MACE-MPA-0 (machine-learned potential) run on TaTi2N3 [Cm] finished: VRH shear modulus G = 143.1 GPa, E_VRH = 373.1 GPa, ν_H = 0.303, longitudinal wave velocity of the polycrystalline aggregate = 7.648 km s⁻¹, transverse acoustic velocity v_T in polycrystalline form = 4.063 km s⁻¹, Debye temperature from elastic constants = 623.8 K
PET-OMat-S (machine-learned potential) run on NbIrAl2 [I-4m2] finished: VRH shear modulus G = 53.44 GPa, E_VRH = 145.2 GPa, elastic tensor component C11 = 213.7 GPa, elastic tensor component C12 = 180.5 GPa, elastic tensor component C13 = 125.5 GPa, elastic tensor component C33 = 248.8 GPa
GFN1-xTB (tight binding) run on In2Ga2AlP5 [C2], C2 order finished: VRH shear modulus G = 32.66 GPa, E_VRH = 85.10 GPa, highest zone-center phonon frequency of the computed cell = 394.1 cm-1, energy relative to the Imm2 ordering = -12.84 meV atom⁻¹, ν_H = 0.303, theoretical Vickers hardness (H_v, empirical model) = 4.932 GPa
PET-OMat-S (machine-learned potential) run on CdCo2SnO6 [R3] finished: VRH shear modulus G = 74.90 GPa, E_VRH = 193.0 GPa, elastic tensor component C11 = 260.8 GPa, elastic tensor component C12 = 109.4 GPa, elastic tensor component C13 = 99.84 GPa, elastic tensor component C33 = 233.3 GPa
MACE-MPA-0 (machine-learned potential) run on Sr3Pt2O7 [C2/m] finished: VRH shear modulus G = 49.08 GPa, E_VRH = 129.8 GPa, ν_H = 0.322, longitudinal wave velocity of the polycrystalline aggregate = 4.980 km s⁻¹, transverse acoustic velocity v_T in polycrystalline form = 2.551 km s⁻¹, Debye temperature from elastic constants = 352.7 K
MACE-MPA-0 (machine-learned potential) run on Sr2HfRuO6 [C2/m] finished: VRH shear modulus G = 53.43 GPa, E_VRH = 144.0 GPa
PET-OMAD-S (machine-learned potential) run on In3GaP4 [P-43m], keeping the In3GaAs4 lattice finished: VRH shear modulus G = 31.24 GPa, E_VRH = 74.42 GPa, elastic tensor component C11 = 70.64 GPa, elastic tensor component C12 = 24.92 GPa, elastic tensor component C44 = 38.51 GPa, ν_H = 0.191
PET-OMat-S (machine-learned potential) run on AgCu3As4S4 [Pm] finished: VRH shear modulus G = 22.90 GPa, E_VRH = 61.11 GPa
PET-OMat-S (machine-learned potential) run on NiCoAl2 [R3m] finished: VRH shear modulus G = 56.08 GPa, E_VRH = 147.1 GPa, elastic tensor component C11 = 186.3 GPa, elastic tensor component C12 = 112.2 GPa, elastic tensor component C13 = 68.34 GPa, elastic tensor component C33 = 308.7 GPa
PET-OMAD-S+D3(BJ) (machine-learned potential) run on In4AlP2Sb3 [R3m] finished: VRH shear modulus G = 20.16 GPa, E_VRH = 53.73 GPa
MACE-MPA-0 (machine-learned potential) run on Cd5SeTe4 [R3m] finished: VRH shear modulus G = 11.97 GPa, E_VRH = 32.14 GPa, elastic tensor component C11 = 54.18 GPa, elastic tensor component C12 = 25.78 GPa, elastic tensor component C13 = 21.83 GPa, elastic tensor component C33 = 59.51 GPa
PET-OMat-S (machine-learned potential) run on Pt6Ge2Si [P-6] finished: VRH shear modulus G = 21.85 GPa, E_VRH = 62.99 GPa, elastic tensor component C11 = 204.8 GPa, elastic tensor component C12 = 191.5 GPa, elastic tensor component C13 = 156.0 GPa, elastic tensor component C33 = 200.9 GPa
Stillinger-Weber (force field) run on CdZnTe2 [Pmc21] finished: VRH shear modulus G = 20.04 GPa, E_VRH = 52.69 GPa, ν_H = 0.315, longitudinal wave velocity of the polycrystalline aggregate = 3.578 km s⁻¹, transverse acoustic velocity v_T in polycrystalline form = 1.861 km s⁻¹, Debye temperature from elastic constants = 197.2 K
rigid-ion Morse (force field) run on Sr2ZrTiO6 [Amm2] (remark: doubtful) finished: VRH shear modulus G = 101.5 GPa, E_VRH = 255.1 GPa, elastic tensor component C11 = 337.3 GPa, elastic tensor component C12 = 87.86 GPa, elastic tensor component C13 = 96.48 GPa, elastic tensor component C33 = 335.9 GPa
r2SCAN run on wurtzite cadmium(II) telluride [P6_3mc] finished: VRH shear modulus G = 13.67 GPa, E_VRH = 36.82 GPa, elastic tensor component C11 = 59.28 GPa, elastic tensor component C12 = 33.13 GPa, elastic tensor component C13 = 26.70 GPa; vs experiment: CdTe (F-43m): shear modulus = 14.2 GPa; CdTe (zincblende, F-43m): Young's modulus = 37 GPa
MACE-MPA-0 (machine-learned potential) run on LiAg2Sn [Pm-3m] finished: VRH shear modulus G = 15.42 GPa, E_VRH = 42.32 GPa, highest zone-center phonon frequency of the computed cell = 364.7 cm-1, energy relative to the Fm-3m ordering = 65.64 meV atom⁻¹, ν_H = 0.372, longitudinal wave velocity of the polycrystalline aggregate = 3.156 km s⁻¹
PBE+D3(BJ) run on KAgSnF6 [F-43m] finished: VRH shear modulus G = 6.62 GPa, E_VRH = 18.75 GPa, elastic tensor component C11 = 67.06 GPa, elastic tensor component C12 = 22.08 GPa, elastic tensor component C44 = 1.95 GPa
EAM (force field) run on fcc platinum finished: VRH shear modulus G = 62.12 GPa, E_VRH = 173.6 GPa, elastic tensor component C11 = 341.8 GPa, elastic tensor component C12 = 250.0 GPa, elastic tensor component C44 = 76.07 GPa; vs experiment: shear modulus = 64.1 GPa, Young's modulus = 170 GPa (fcc, 293 K), C11 = 346.7 GPa (fcc, 298 K), C12 = 250 GPa (single crystal), C44 = 76 GPa (fcc)
PET-OMat-S (machine-learned potential) run on NbTi3Si4 [Pmmm] finished: VRH shear modulus G = 54.84 GPa, E_VRH = 145.3 GPa, ν_H = 0.325, longitudinal wave velocity of the polycrystalline aggregate = 6.636 km s⁻¹, transverse acoustic velocity v_T in polycrystalline form = 3.378 km s⁻¹, Debye temperature from elastic constants = 456.3 K
PET-OMat-S (machine-learned potential) run on InGaAl4Sb6 [P3m1] finished: VRH shear modulus G = 25.46 GPa, E_VRH = 64.26 GPa, elastic tensor component C11 = 82.70 GPa, elastic tensor component C12 = 28.30 GPa, elastic tensor component C13 = 22.87 GPa, elastic tensor component C33 = 91.52 GPa
SevenNet-l3i5 (machine-learned potential) run on PtRu6CuAl8 [Pmmm] finished: VRH shear modulus G = 55.14 GPa, E_VRH = 149.8 GPa
SevenNet-0 (machine-learned potential) run on InGa3N4 [Pm-3m] finished: VRH shear modulus G = 113.3 GPa, E_VRH = 296.0 GPa, elastic tensor component C11 = 351.7 GPa, elastic tensor component C12 = 206.1 GPa, elastic tensor component C44 = 152.3 GPa, ν_H = 0.306
PET-OMat-S (machine-learned potential) run on WNbAl6 [P4/mmm] finished: VRH shear modulus G = 77.94 GPa, E_VRH = 195.0 GPa, elastic tensor component C11 = 184.0 GPa, elastic tensor component C12 = 122.2 GPa, elastic tensor component C13 = 71.61 GPa, elastic tensor component C33 = 280.9 GPa
WC run on BaAu2Se2 [I4/mmm] finished: VRH shear modulus G = 18.49 GPa, E_VRH = 50.85 GPa, elastic tensor component C11 = 99.22 GPa, elastic tensor component C12 = 45.30 GPa, elastic tensor component C13 = 56.26 GPa, elastic tensor component C33 = 95.72 GPa
PET-OMat-S (machine-learned potential) run on Rb4WS4 [P-43m] finished: VRH shear modulus G = 6.02 GPa, E_VRH = 15.07 GPa, elastic tensor component C11 = 17.54 GPa, elastic tensor component C12 = 6.40 GPa, elastic tensor component C44 = 6.34 GPa, ν_H = 0.252
SevenNet-l3i5 (machine-learned potential) run on CoAgAl2 [P4/mmm] finished: VRH shear modulus G = 33.46 GPa, E_VRH = 92.39 GPa, elastic tensor component C11 = 205.9 GPa, elastic tensor component C12 = 122.5 GPa, elastic tensor component C13 = 102.7 GPa, elastic tensor component C33 = 135.4 GPa
PBEsol+D3(BJ) run on Ga4SbAs3 [P-43m] finished: VRH shear modulus G = 40.35 GPa, E_VRH = 101.6 GPa, elastic tensor component C11 = 108.1 GPa, elastic tensor component C12 = 51.15 GPa, elastic tensor component C44 = 50.97 GPa, ν_H = 0.259
PET-OMAD-S (machine-learned potential) run on CdCl2 (cadmium dichloride) [Pnnm], keeping the CaCl2 lattice finished: VRH shear modulus G = 7.39 GPa, E_VRH = 19.22 GPa, ν_H = 0.301, longitudinal wave velocity of the polycrystalline aggregate = 2.660 km s⁻¹, transverse acoustic velocity v_T in polycrystalline form = 1.419 km s⁻¹, Debye temperature from elastic constants = 156.1 K
SevenNet-l3i5 (machine-learned potential) run on ScLuBiAlO6 [R3] finished: VRH shear modulus G = 65.02 GPa, E_VRH = 169.5 GPa, elastic tensor component C11 = 269.5 GPa, elastic tensor component C12 = 136.3 GPa, elastic tensor component C13 = 87.51 GPa, elastic tensor component C33 = 178.6 GPa
PET-OMat-S (machine-learned potential) run on CrTaO4 [Pmn21] finished: VRH shear modulus G = 62.25 GPa, E_VRH = 152.7 GPa; vs experiment: CrTaO4 (alloy, P42/mnm): shear modulus = 107 GPa, Young's modulus = 268 GPa
CHGNet 0.3.0 (machine-learned potential) run on Pb3Ti3WO12 [R3] finished: VRH shear modulus G = 7.06 GPa, E_VRH = 19.90 GPa, elastic tensor component C11 = 45.77 GPa, elastic tensor component C12 = 33.71 GPa, elastic tensor component C13 = 30.16 GPa, elastic tensor component C33 = 48.74 GPa
MACE-MPA-0 (machine-learned potential) run on L12 NbZn3 finished: VRH shear modulus G = 88.23 GPa, E_VRH = 225.3 GPa, elastic tensor component C11 = 245.9 GPa, elastic tensor component C12 = 129.6 GPa, elastic tensor component C44 = 116.7 GPa, ν_H = 0.277